In2AlAs2Sb (Imm2, orthorhombic), (100) facet, thickness t = 6.5 Å
functional: DFT-LDA
ionization energy: 5.01 eV

β-TaNO (P2_1/c, monoclinic), (010) facet, thickness t = 10.1 Å
functional: GGA-PBEsol
ionization energy: 3.19 eV

GeBiSbTe4 (R3m, rhombohedral), sheet, 1 ML
functional: HSE06@PBE
remark: doubtful
ionization energy: 5.21 eV

InAlN2, (010) film, about 12 Å thick (on the ordered crystal's own axes), with Sc for the outermost In
functional: r²SCAN
ionization energy: 3.67 eV

SbGaSe2Te (C2/m, monoclinic), sheet, 2-layer slab
functional: DFT-LDA
ionization energy: 5.25 eV

BiSb3 (R3m, rhombohedral), (11-20) facet, thickness t = 8.8 Å
functional: GGA-PBEsol
ionization energy: 4.31 eV

Ga3PAsSb (Imm2, orthorhombic), (100) facet, thickness t = 10.1 Å
functional: DFT-LDA
ionization energy: 4.79 eV

BeZnO2 (I-42d), (110) surface, 9.0 Å film
functional: DFT-LDA
ionization energy: 6.73 eV

zirconium titanate, (100) film, approx. thickness 8 Å, S instead of the outermost O
functional: HSE
ionization energy: 8.18 eV

HfSiC2 (P3m1, trigonal), (11-20) facet, thickness t = 8.3 Å
functional: HSE06@PBE
ionization energy: 4.42 eV

GeSb2Se4 (R3m), sheet, 1 layer
functional: r2SCAN+rVV10
remark: doubtful
ionization energy: 4.96 eV

InGaN2, (010) film, about 12 Å thick, orientation given in the ordered crystal's axes, with scandium in place of the outermost indium
functional: GGA-PBEsol
ionization energy: 3.53 eV

SiO2 (P21), (100) surface, 13.1 Å film
functional: PBE0@PBE
ionization energy: 8.29 eV
measured: SiO2 (amorphous): ionisation energy 9.4 eV

Cu2O (Pn-3m), (111) surface, 10.0 Å film
functional: HSE
ionization energy: 5.73 eV
measured: ionisation energy 5.78 eV ((111) face, 90 K, 6 eV laser photoemission)

yttrium oxide (R-3c, rhombohedral), (0001) facet, thickness t = 7.6 Å
functional: HSE06@PBE
ionization energy: 5.20 eV

MgZn3S3Se (Cm, monoclinic), (010) facet, thickness t = 7.8 Å
functional: TPSS
ionization energy: 6.19 eV